MACE-MPA-0 (machine-learned potential) gives Zn2La4O (I4/mmm, no. 139) a VRH shear modulus G of 23.48 GPa, an aggregate Young's modulus Y (VRH) of 61.97 GPa, a C11 of 98.00 GPa, a C12 of 33.73 GPa, a C13 of 43.03 GPa and a C33 of 80.61 GPa. PBEsol gives MgCs2I4 (I4/mmm, no. 139) a VRH shear modulus G of 4.90 GPa, an aggregate Young's modulus Y (VRH) of 13.10 GPa, a C11 of 26.49 GPa, a C12 of 5.58 GPa, a C13 of 7.62 GPa and a C33 of 26.15 GPa. PBEsol predicts that GaIn4As4P (Imm2, no. 44) has a VRH shear modulus G of 29.94 GPa, an aggregate Young's modulus Y (VRH) of 76.92 GPa, a largest normal-mode wavenumber at the simulation cell's Brillouin-zone center of 311.9 cm⁻¹, an energy of mixing ΔE_mix (reference states: Ga5As4P and In5As4P, both in space group Imm2) of 13.87 meV atom⁻¹, a VRH Poisson's ratio of 0.285 and a theoretical Vickers hardness (Hv, empirical model) of 4.521 GPa. PET-OMat-S (machine-learned potential) gives La6TeS12 (R-3, no. 148) a VRH shear modulus G of 15.05 GPa, an aggregate Young's modulus Y (VRH) of 41.30 GPa, a C11 of 80.07 GPa, a C12 of 46.87 GPa, a C13 of 40.91 GPa and a C33 of 69.85 GPa. SevenNet-0 (machine-learned potential) predicts that Cu3SbTe3S (R3m, no. 160) has a VRH shear modulus G of 4.58 GPa, an aggregate Young's modulus Y (VRH) of 13.27 GPa, a largest normal-mode wavenumber at the simulation cell's Brillouin-zone center of 266.0 cm⁻¹, an energy of mixing ΔE_mix (reference states: Cu3SbS4 and Cu3SbTe4, both in space group P-43m) of 8.688 meV atom⁻¹, a VRH Poisson's ratio of 0.448 and a longitudinal sound speed in the polycrystalline material of 2.918 km s⁻¹. PET-OMat-S (machine-learned potential) predicts that SrVP2O8 (C2/m) has a VRH shear modulus G of 45.75 GPa, an aggregate Young's modulus Y (VRH) of 112.6 GPa, a VRH Poisson's ratio of 0.231, a longitudinal sound speed in the polycrystalline material of 6.189 km s⁻¹, an aggregate shear-wave velocity VS of 3.662 km s⁻¹ and a Debye characteristic temperature from elastic data of 509.4 K. PET-MAD-S 1.6 (machine-learned potential) predicts that SnCdPAs (I2_12_12_1, no. 24) has a VRH shear modulus G of 24.82 GPa, an aggregate Young's modulus Y (VRH) of 65.10 GPa, a VRH Poisson's ratio of 0.311, a longitudinal sound speed in the polycrystalline material of 4.172 km s⁻¹, an aggregate shear-wave velocity VS of 2.184 km s⁻¹ and a Debye characteristic temperature from elastic data of 242.8 K. PET-OMAD-S (machine-learned potential) gives Bi4Pd4Zr3 (I-42m, no. 121) a VRH shear modulus G of 30.82 GPa, an aggregate Young's modulus Y (VRH) of 83.06 GPa, a C11 of 126.4 GPa, a C12 of 74.36 GPa, a C13 of 73.06 GPa and a C33 of 123.3 GPa. PBEsol predicts that Cs5HF4 (C2/m, no. 12) has a VRH shear modulus G of 10.01 GPa, an aggregate Young's modulus Y (VRH) of 25.96 GPa, a VRH Poisson's ratio of 0.297, a longitudinal sound speed in the polycrystalline material of 2.759 km s⁻¹, an aggregate shear-wave velocity VS of 1.482 km s⁻¹ and a Debye characteristic temperature from elastic data of 164.2 K. LDA gives KTaO3 (Pm-3m) (started as Pm-3m) a VRH shear modulus G of 134.8 GPa, an aggregate Young's modulus Y (VRH) of 335.7 GPa, a C11 of 495.6 GPa, a C12 of 81.85 GPa and a C44 of 100.5 GPa. When KTaO3 (Pm-3m) is measured, the shear modulus is 124 GPa, the Young's modulus is 316 GPa, the C11 is 393.6 GPa, the C12 is 103 GPa (cubic, single crystal, 298 K) and the C44 is 99 GPa (cubic perovskite, single crystal, Brillouin scattering). PET-OMat-S (machine-learned potential) predicts that ScHfCu2 (I4/mmm) has a VRH shear modulus G of 42.24 GPa, an aggregate Young's modulus Y (VRH) of 112.1 GPa, a C11 of 171.2 GPa, a C12 of 63.65 GPa, a C13 of 88.08 GPa and a C33 of 147.2 GPa. SevenNet-l3i5 (machine-learned potential) gives La2SnN (R-3m) a VRH shear modulus G of 28.65 GPa, an aggregate Young's modulus Y (VRH) of 76.63 GPa, a C11 of 100.6 GPa, a C12 of 57.54 GPa, a C13 of 65.27 GPa and a C33 of 144.3 GPa. PBEsol gives ordered HgS0.2Se0.8 (I-4m2, no. 119) a VRH shear modulus G of 14.35 GPa, an aggregate Young's modulus Y (VRH) of 39.48 GPa, a C11 of 78.94 GPa, a C12 of 33.53 GPa, a C13 of 47.77 GPa and a C33 of 61.59 GPa. PET-OMat-S (machine-learned potential) gives Mo2BGa (P6_3/mmc, no. 194) a VRH shear modulus G of 96.70 GPa, an aggregate Young's modulus Y (VRH) of 245.2 GPa, a C11 of 278.7 GPa, a C12 of 110.3 GPa, a C13 of 136.2 GPa and a C33 of 262.5 GPa. PET-OMat-S (machine-learned potential) gives Ag7Ni (Fm-3m, no. 225) a VRH shear modulus G of 25.42 GPa, an aggregate Young's modulus Y (VRH) of 70.25 GPa, a C11 of 114.9 GPa, a C12 of 91.54 GPa, a C44 of 42.48 GPa and a VRH Poisson's ratio of 0.382. PET-OMat-S+D3(BJ) (machine-learned potential) gives In2Se2BrI (Cm, no. 8) a VRH shear modulus G of 6.48 GPa, an aggregate Young's modulus Y (VRH) of 17.27 GPa and a VRH Poisson's ratio of 0.332. PET-OMat-S (machine-learned potential) predicts that Al2Ga3As4Sb (Imm2, no. 44) has a VRH shear modulus G of 35.95 GPa, an aggregate Young's modulus Y (VRH) of 89.49 GPa, a VRH Poisson's ratio of 0.245, a theoretical Vickers hardness (Hv, empirical model) of 5.429 GPa, a longitudinal sound speed in the polycrystalline material of 4.830 km s⁻¹ and an aggregate shear-wave velocity VS of 2.809 km s⁻¹. r²SCAN gives BeO (P42/mnm) a VRH shear modulus G of 138.2 GPa, an aggregate Young's modulus Y (VRH) of 339.7 GPa, a C11 of 345.3 GPa, a C12 of 135.5 GPa and a C13 of 111.6 GPa. In the lab, BeO (P63mc) shows a shear modulus of 168 GPa (isotropic average of measured elastic constants). In the lab, BeO (wurtzite, P63mc) shows a Young's modulus of 310 GPa (ceramic, 298 K). PET-OMat-S (machine-learned potential) gives Cu3RhAl4 (Cmmm) a VRH shear modulus G of 45.77 GPa, an aggregate Young's modulus Y (VRH) of 123.2 GPa, a VRH Poisson's ratio of 0.346, a longitudinal sound speed in the polycrystalline material of 5.577 km s⁻¹, an aggregate shear-wave velocity VS of 2.704 km s⁻¹ and a Debye characteristic temperature from elastic data of 381.7 K. PET-OMAD-S (machine-learned potential) predicts that hcp Ru (P63/mmc) has a VRH shear modulus G of 191.7 GPa, an aggregate Young's modulus Y (VRH) of 480.9 GPa, a C11 of 583.1 GPa, a C12 of 177.1 GPa, a C13 of 194.7 GPa and a C33 of 635.9 GPa. In experiments on it, the shear modulus is 172 GPa, the Young's modulus is 414 GPa (static), the C11 is 576.3 GPa (hexagonal, single crystal, 293 K, ultrasonic), the C12 is 187.8 GPa (hcp, single crystal, 298 K, adiabatic), the C13 is 168 GPa (hexagonal, single crystal, 298 K) and the C33 is 640.5 GPa (hexagonal, single crystal, 293 K, ultrasonic). PET-OMat-S (machine-learned potential) predicts that PdIn3 (Cmcm) has a VRH shear modulus G of 14.19 GPa, an aggregate Young's modulus Y (VRH) of 38.02 GPa, a VRH Poisson's ratio of 0.340, a longitudinal sound speed in the polycrystalline material of 2.791 km s⁻¹, an aggregate shear-wave velocity VS of 1.374 km s⁻¹ and a Debye characteristic temperature from elastic data of 157.3 K. PBEsol gives In4AuNi (P4/mmm, no. 123) a VRH shear modulus G of 31.91 GPa, an aggregate Young's modulus Y (VRH) of 85.10 GPa, a largest normal-mode wavenumber at the simulation cell's Brillouin-zone center of 187.5 cm⁻¹, a VRH Poisson's ratio of 0.333, a longitudinal sound speed in the polycrystalline material of 3.692 km s⁻¹ and an aggregate shear-wave velocity VS of 1.846 km s⁻¹. MACE-MPA-0 (machine-learned potential) gives Al3GaAs3Sb (Amm2, no. 38) a VRH shear modulus G of 29.47 GPa, an aggregate Young's modulus Y (VRH) of 76.95 GPa, a VRH Poisson's ratio of 0.305, a theoretical Vickers hardness (Hv, empirical model) of 4.450 GPa, a longitudinal sound speed in the polycrystalline material of 5.043 km s⁻¹ and an aggregate shear-wave velocity VS of 2.669 km s⁻¹. PET-MAD-S 1.6 (machine-learned potential) predicts that GeSi2C2Sn (P3m1) has a VRH shear modulus G of 77.70 GPa, an aggregate Young's modulus Y (VRH) of 193.0 GPa, a C11 of 215.5 GPa, a C12 of 67.37 GPa, a C13 of 66.38 GPa and a C33 of 302.5 GPa.